Computed values

At the r²SCAN level, BFe6Si2 (No. 189) shows a magnetic moment of 1.48 μB/atom.
According to r²SCAN+rVV10, magnesium oxide (MgO) (No. 194) has a volume of 9.3 Å³/atom. As measured, MgO (Fm-3m) has a volume of 9.34 Å³/atom (296 K, diffraction).
At the r²SCAN level, Ag2CaO5Y2 (No. 71) shows a calculated band gap of 2.52 eV.
According to r²SCAN, Ge3La2V2 (No. 46) has a volume of 23.5 Å³/atom.